formula; symmetry; case; functional; remark; cell volume per atom [Å3/atom]; lab value
scheelite-type BaMoO4; I41/a; +1.6% uniaxial strain along [100]; DFT (PBEsol); -; 16.4; unstrained BaMoO4 (I41/a): volume 16.67 Å³/atom (298 K, diffraction)
TiCuB; Cmcm; -0.75% biaxial strain in the (001) plane; N12; -; 10.6; -
orthorhombic Eu2CdBi2; Cmc21, No. 36; -; hybrid DFT (HSE06); doubtful: it relaxed to a cell whose proportions differ from the given one's by over 8%; 34.7; -
rhombohedral Ba2BN2H; R-3m, No. 166; -; DFT (PBEsol); -; 21.5; -
orthorhombic gallane (GaH3); Immm, No. 71; -; optB88-vdW; -; 9.6; -
Mo4Pt3Ag; Cmm2; -; DFT (PBEsol); -; 15.1; -
orthorhombic iridium (Ir); Cmcm, No. 63; -; TM; -; 14.1; Ir (Fm-3m): volume 14.15 Å³/atom (diffraction)
rhombohedral CdInPSe; R3m, No. 160; -; DFT (PBEsol); -; 26.7; -